Calculated properties

[PBEsol] Ca3GeAs [Pm-3m, no. 221]: density = 2.785 g/cm³, mean distance to the nearest neighbour = 2.937 Å, lattice constant a = 5.425 Å, mean distance from the As site to its 6 nearest neighbours = 2.713 Å
[PBEsol] zircon LuVO4: calculated smallest direct gap = 2.875 eV; vs measured: band gap = 3.76 eV (optical absorption)